Within PBEsol+DMFT, Ag2NiO2 in R-3m is found to have a maximum long-time d-shell magnetic moment in the paramagnetic phase of 1.053 μB, a maximum short-time (τ = 0) d-shell moment of 1.506 μB and a ratio of the quasiparticle effective mass to the band mass of 2.934.
GaB2P3 in Imm2 was studied in rVV10, where its average electron effective mass equals 0.34 mₑ.
LiLu2O3H in Immm was studied in MACE-MPA-0 (machine-learned potential), where its isotropic shear modulus μ (Hill approximation) equals 95.01 GPa, its Hill Young's modulus E_H equals 230.0 GPa, its Poisson's ratio ν_H in the Hill approximation equals 0.210, its longitudinal wave speed c_L in a polycrystal equals 5.154 km/s, its S-wave velocity of the polycrystalline material equals 3.122 km/s and its Debye temperature derived from elastic moduli equals 478.8 K.
Rb2NbSeBr5 in I4mm was studied in PET-MAD-S 1.6 (machine-learned potential), where its enthalpy of formation equals -1.57 eV per atom.
Within r2SCAN, scandium orthoniobate in C2/m is found to have a cell parameter a of 12.87 Å, a unit-cell parameter b of 3.901 Å, a cell length c of 6.854 Å, a theoretical density of 4.076 g/cm³, a mean nearest-neighbour distance of 1.929 Å and a cell angle beta (conventional cell) of 107.1 °.
Within r2SCAN, Au2CaSiS4 in Pmn21 is found to have an enthalpy of formation of -0.84 eV per atom.
Within PBEsol, Nb4Rh4Sn3Sb in P-43m (on the lattice of Nb4Rh4Bi3Sb) is found to have a lowest optical-branch frequency at the BZ center (negative for an imaginary mode) of 67.01 cm-1.
Within PBEsol, RbNa2CuSe2 in I4mm is found to have a theoretical density of 3.247 g/cm³, a mean nearest-neighbour distance of 2.648 Å, a cell parameter a of 4.975 Å, a cell length c of 14.59 Å and an avg. NN distance at the Na site (4 neighbors) of 2.872 Å.
Within HSE06, gallium monoarsenide in P63/mmc (remark: doubtful) is found to have an average Fermi velocity of 10.16 10⁵ m/s.
Within MS-B86bl, NaSr2AcSe4 in P2/m is found to have a m_h* (harmonic average over directions) of 0.771 mₑ.
TaRh3 in R-3m was studied in WC, where its DOS near E_F (about ±0.4 eV) equals 0.596 states/eV per atom.
Ga2AlNSb2 in Imm2 was studied in PBEsol, where its Debye temperature derived from elastic moduli equals 307.9 K.
Within optB88-vdW, WNiSi2 in Cm is found to have a DOS near E_F (about ±0.2 eV) of 0.444 states/eV per atom and an average Fermi velocity of 3.671 10⁵ m/s.
MgZrPd2 in Fm-3m was studied in HSE06, where its volume per atom equals 17.3 A^3/atom.
1T-SnSSe was studied in mTASK, where its theoretical min. direct gap equals 2.379 eV.
Ca2MgN2 in C2/m (under biaxial strain of -0.5% in the (001) plane) was studied in PBEsol, where its theoretical min. direct gap equals 0.245 eV.
Experimentally, NiZr2 (I4/mcm) has a = 6.49, c = 5.252 Å and a density of 7.234 g/cm³ (single crystal, 293 K). Within r2SCAN, C16 NiZr2 in I4/mcm is found to have a cell parameter a of 6.473 Å, a cell length c of 5.236 Å, a theoretical density of 7.300 g/cm³, a mean nearest-neighbour distance of 2.708 Å and a mean bond length at the Ni site for 10-fold coordination of 2.725 Å.
Lu2C3N6 in R-3c (in the Sc2C3N6 lattice) was studied in PBEsol, where its theoretical min. direct gap equals 3.907 eV.
ZrAuGa in F-43m was studied in PBEsol (remark: doubtful), where its low-frequency dielectric constant equals 25.3.
In the lab, Cu3Sn (Cmcm) shows a volume of 14.29 Å³/atom (293 K, diffraction). Cu3Sn in P63/mmc was studied in PBEsol, where its volume per atom equals 13.9 A^3/atom.
GeBi4Te7 in P-3m1 (-1.6% [11-20] uniaxial strain) was studied in optB86b-vdW, where its volume per atom equals 33.1 A^3/atom.
FrAlTe2 in P63/mmc was studied in r2SCAN, where its theoretical density equals 6.054 g/cm³, its mean nearest-neighbour distance equals 3.111 Å, its cell parameter a equals 4.217 Å, its cell length c equals 18.00 Å and its avg. NN distance at the Al site (6 neighbors) equals 2.862 Å.
Within r2SCAN, Ag2Ga2S3Te in C2 is found to have an enthalpy of formation of -0.55 eV per atom.
PbGe2 in Imm2 (in the SnGe2 lattice) was studied in PBEsol, where its DOS near E_F (about ±0.2 eV) equals 0.118 states/eV per atom.
Experiment gives SnO2 (rutile, P42/mnm) a highest zone-centre phonon of 779.2 cm⁻¹ (powder, Raman). Within PBEsol, SnO2 in I4/m (remark: without LO-TO splitting) is found to have a highest Γ-point phonon frequency of 718 cm-1.
Within PBEsol, NaSrBi in F-43m is found to have a bulk modulus K of 24 GPa.
Within HISS, MgYPt2 in Fm-3m is found to have a theoretical band-gap energy of 0.00 eV.
Within HSE06, Ca2AgCuAs2 in P-6m2 (remark: without LO-TO splitting) is found to have a highest Γ-point phonon frequency of 241 cm-1.
Pt3S2Se4 in P-3m1 was studied in HSE06+D3(BJ) (remark: doubtful: it relaxed to a cell whose proportions differ from the given one's by over 8%), where its theoretical band-gap energy equals 0.00 eV.
Nb2VCu2 in Fmmm was studied in PET-OMAD-S (machine-learned potential), where its volume per atom equals 14.3 A^3/atom.
ordered Y2Se0.5S2.5 in Cm was studied in r²SCAN+D3(BJ), where its average high-frequency dielectric constant equals 5.561 and its n_∞ (orientational average) equals 2.358.
Experiment gives BiFeO3 (R3c) a = 5.58, c = 13.857 Å (powder X-ray diffraction) and a density of 8.4 g/cm³. Within HSE06, rhombohedral BiFeO3 in R3c is found to have a cell parameter a of 5.577 Å, a cell length c of 13.98 Å, a theoretical density of 8.276 g/cm³, a mean nearest-neighbour distance of 2.002 Å and a distance from oxygen to the furthest atom in its first coordination sphere of 2.552 Å.